With GGA-PBEsol, we obtain for AgCuAl2O4 (P-6m2) (-3.6% biaxial strain in the (0001) plane, other dimensions held) (remark: without LO-TO splitting) a top optical phonon of 868 cm⁻¹.
Calculations on Mg2NiAg (P4/mmm) with SevenNet-0 (machine-learned potential) (remark: without LO-TO splitting) yield a top optical phonon of 288 cm⁻¹.
With r²SCAN, we obtain for Fr2KScI6 (Fm-3m) (on the lattice of Fr2KYI6) (remark: without LO-TO splitting) a top optical phonon of 196 cm⁻¹.
With GGA-PBEsol, we obtain for Na2ZnSiS2Se2 (Fmm2) (+1.2% biaxial strain in the (010) plane) (remark: without LO-TO splitting) a top optical phonon of 476 cm⁻¹.
Calculations on CaGe2Si2 (P63/mmc) with PET-OMAD-S (machine-learned potential) (remark: without LO-TO splitting) yield a top optical phonon of 324 cm⁻¹.
Calculations on Sr2Sc2O5 (P4/mmm) with BLYP (remark: without LO-TO splitting) yield a top optical phonon of 733 cm⁻¹.
With MACE-MPA-0 (machine-learned potential), we obtain for Ga2O3 (Pbcn) (+2% uniaxial strain along [001], other dimensions held) (remark: without LO-TO splitting) a top optical phonon of 652 cm⁻¹. Measurements on unstrained Ga2O3 (beta, monoclinic, C2/m) find a highest zone-centre phonon of 767.3 cm⁻¹ (293 K, polarized micro-Raman).
With r²SCAN, we obtain for Zn2SnSiO6 (R3) (remark: without LO-TO splitting) a top optical phonon of 708 cm⁻¹.
Calculations on CaMg2Ag2 (I4/mmm) (+2% biaxial strain in the (100) plane, other dimensions held) with HSE (remark: without LO-TO splitting) yield a top optical phonon of 254 cm⁻¹.
Calculations on MoCo2Au2 (P-3m1) with r²SCAN (remark: without LO-TO splitting) yield a top optical phonon of 201 cm⁻¹.
With r²SCAN, we obtain for Ba2CoIn (R3m) (remark: without LO-TO splitting) a top optical phonon of 171 cm⁻¹.
Calculations on Rb2TlInO4 (P2/m) (+2% biaxial strain in the (010) plane) with r2SCAN+D3(BJ)-ATM (remark: without LO-TO splitting) yield a top optical phonon of 460 cm⁻¹.
Calculations on scheelite-type yttrium orthovanadate (-1% uniaxial strain along [001]) with GGA-PBEsol (remark: without LO-TO splitting) yield a top optical phonon of 833 cm⁻¹. Experimentally, unstrained YVO4 (I41/a) has a highest zone-centre phonon of 828 cm⁻¹ (Raman scattering).
Calculations on Mg2Al2S3Te2 (P-3m1) (-2.4% biaxial strain in the (0001) plane) with rVV10 (remark: without LO-TO splitting) yield a top optical phonon of 548 cm⁻¹.
Calculations on TiS (I41md) with GGA-PBEsol (remark: without LO-TO splitting) yield a top optical phonon of 389 cm⁻¹.
Calculations on ZrNiCuAl (F-43m) (-0.75% biaxial strain in the (001) plane) with EAM (force field) (remark: without LO-TO splitting) yield a top optical phonon of 243 cm⁻¹.
With HSE, we obtain for CaYCuAl (F-43m) (remark: without LO-TO splitting) a top optical phonon of 242 cm⁻¹.
With r2SCAN+rVV10, we obtain for SnCdSe2 (P63mc) (on the lattice of SnZnSe2) (remark: without LO-TO splitting) a top optical phonon of 227 cm⁻¹.
With r²SCAN, we obtain for L21 TiCo2Al (+3.6% biaxial strain in the (001) plane) (remark: without LO-TO splitting) a top optical phonon of 365 cm⁻¹.
Calculations on Li2TiF6 (P-31m) with SevenNet-0 (machine-learned potential) (remark: without LO-TO splitting) yield a top optical phonon of 562 cm⁻¹.
With GGA-PBEsol, we obtain for CdZnSe2 (P-4m2) (+2% biaxial strain in the (001) plane, other dimensions held) (remark: without LO-TO splitting) a top optical phonon of 186 cm⁻¹.
Calculations on Ti6N2O (P-31m) with GGA-PBEsol (remark: without LO-TO splitting) yield a top optical phonon of 589 cm⁻¹.
With r²SCAN, we obtain for K2Li4BiAs (Pmm2) (remark: without LO-TO splitting) a top optical phonon of 429 cm⁻¹.
Calculations on Li6NO5I (F-43m) with SevenNet-l3i5 (machine-learned potential) (remark: without LO-TO splitting) yield a top optical phonon of 846 cm⁻¹.
Calculations on Hf3TiCN3 (P3m1) with GGA-PBEsol (remark: without LO-TO splitting) yield a top optical phonon of 714 cm⁻¹.
Calculations on L10 FePt (P4/mmm) (at 12 GPa) with LDA (remark: without LO-TO splitting) yield a top optical phonon of 265 cm⁻¹.
With HSE, we obtain for Hf2TaMo3 (P4mm) (remark: without LO-TO splitting) a top optical phonon of 277 cm⁻¹.
Calculations on Sr3TiAl2O9 (P-3m1) with r²SCAN (remark: without LO-TO splitting) yield a top optical phonon of 759 cm⁻¹.
With PET-MAD-S 1.6 (machine-learned potential), we obtain for CaLaCuGa (F-43m) (remark: without LO-TO splitting) a top optical phonon of 173 cm⁻¹.
Calculations on Ti4AuAsN2 (P-6m2) with MACE-MPA-0 (machine-learned potential) (remark: without LO-TO splitting) yield a top optical phonon of 500 cm⁻¹.
With PET-OMAD-S (machine-learned potential), we obtain for SrTiPt2Ga (I-4m2) (-1% biaxial strain in the (001) plane) (remark: without LO-TO splitting) a top optical phonon of 248 cm⁻¹.
Calculations on NbWSnP (Imm2) with GGA-PBEsol (remark: without LO-TO splitting) yield a top optical phonon of 373 cm⁻¹.